When Sr3InAs3 (Pnma) is calculated with r²SCAN, the mean atomic volume is 30 Å3/atom.
When RhHg₂ (P4/mmm) is calculated with r²SCAN, the mean atomic volume is 21 Å3/atom. Experimentally, it has a volume of 20.70 Å³/atom (diffraction).